LaInTe2 (space group R3m), -2% uniaxial strain along [11-20]
functional: SCAN0
calculated Eg (direct): 2.731 eV

lucabindiite (As4ClKO6)
functional: GLLB-SC
calculated Eg (direct): 5.956 eV

Mg2S3Sr (space group P-3m1)
functional: DFT-PBEsol
calculated Eg (direct): 2.880 eV

boron nitride (space group Fmm2), shear strain of +1.8% between the [001] and [010] directions
functional: DD-PBE0
calculated Eg (direct): 6.759 eV
experiment: BN (hexagonal (layered), P63/mmc): smallest direct gap 6.42 eV (film, 300 K, photocurrent excitation spectroscopy)

Ruddlesden-Popper barium orthostannate
functional: QSGW
calculated Eg (direct): 6.042 eV

Au2CdGeSe2Te2 (space group C2)
functional: optB86b-vdW
calculated Eg (direct): 0.354 eV

BaFLaS2 (space group P4/nmm), +0.5% equibiaxial strain in (100)
functional: revPBE0
calculated Eg (direct): 2.179 eV
strain energy: 0.407 meV/atom
⟨σ∥⟩ (tension positive): 0.485 GPa

HfTiO4 (space group I41md)
functional: PBEsol+SOC
calculated Eg (direct): 2.498 eV

CdSTe4Zn4 (space group I-4)
functional: HISS
calculated Eg (direct): 2.477 eV

BaCsRbS4Th (space group P2/m)
functional: B1WC
calculated Eg (direct): 3.180 eV

zinc-blende SiGe (space group F-43m), at 3 GPa
functional: PBE0-1/3
calculated Eg (direct): 4.231 eV

selenium (space group C2/m), external pressure of 1 GPa
functional: HSE06+D3(BJ)
calculated Eg (direct): 0.848 eV
experiment: Se (P3221) at ambient pressure: smallest direct gap 1.95 eV (at an unstated temperature)

lead metasilicate (space group Pm-3m), -3% equibiaxial strain in (001)
functional: DFT-HSE06
calculated Eg (direct): 3.732 eV

PtS2Se2Sn (space group C2/m), under uniaxial strain of -1.6% in the [001] direction
functional: PBE0
calculated Eg (direct): 2.420 eV

GeO7Sc2Sn (space group Cm)
functional: RS-DDH
calculated Eg (direct): 6.446 eV

rhombohedral potassium niobate (space group R3m), under uniaxial strain of +1% in the [1-100] direction
functional: DSH
remark: doubtful: the cells may differ in a second way, such as a distortion that only some of them made, so their differences needn't come from the stated change
calculated Eg (direct): 5.539 eV

HfSiO4 (space group I41/amd), +1.5% biaxial strain in the (001) plane
functional: LAK
calculated Eg (direct): 6.209 eV

LiPbRhTi (space group F-43m)
functional: DFT-HSE06
calculated Eg (direct): 1.998 eV

Pb3Sn2Se4Te (space group R3m), +2.25% shear strain between [0001] and [1-100]
functional: DFT-HSE06
calculated Eg (direct): 0.467 eV

WMo2S5Se (space group P3m1)
functional: r2SCAN+D3(BJ)
calculated Eg (direct): 1.251 eV

platinum(II) sulfide (space group P4_2/m), under uniaxial strain of -3% in the [110] direction
functional: DFT (LDA)
remark: doubtful: the gap is so narrow that the bands may be crossed or inverted
calculated Eg (direct): 0.156 eV
experiment: unstrained PtS (P42/mmc): optical gap 0.8 eV (300 K, direct)

SrCa3S4 (space group Cmmm)
functional: M06
calculated Eg (direct): 4.362 eV

cesium hexafluoroaurate (space group R-3), -1% equibiaxial strain in (10-10)
functional: vdW-DF-C09
calculated Eg (direct): 1.894 eV

lithium aluminum selenide (space group I-42d)
functional: evGW0@r2SCAN
calculated Eg (direct): 4.631 eV
experiment: LiAlSe2 (Pna21): band gap 3.6 eV (powder, optical band gap)

CdI2-type silicon disulfide (space group P-3m1), under uniaxial strain of +2.25% in the [11-20] direction
functional: HSE06+D3(BJ)
calculated Eg (direct): 2.827 eV
strain energy: 5.597 meV/atom
stress along the uniaxial loading direction (positive for tension): 4.602 GPa

CdMg2O3 (space group Pmmm), lattice fixed to that of Mg2ZnO3
functional: DFT-PBEsol
calculated Eg (direct): 2.278 eV

Al5GaN6 (space group P31m)
functional: DFT (LDA)
calculated Eg (direct): 3.950 eV

Sn3CdSSe3 (space group R3m)
functional: DFT-r2SCAN
calculated Eg (direct): 0.347 eV

Hf2O8SiSn (space group Cmm2), lattice fixed to that of Hf2SnTiO8
functional: DFT-HSE06
calculated Eg (direct): 4.203 eV

Cl2F4PtRb2 (space group I4/mmm)
functional: TPSS
calculated Eg (direct): 2.091 eV

PtS4Sn (space group P-3m1), +4.5% [1-100] uniaxial strain, lateral dimensions fixed
functional: optB88-vdW
calculated Eg (direct): 1.308 eV

B3P2Sb (space group Imm2)
functional: DFT-PBEsol
calculated Eg (direct): 0.725 eV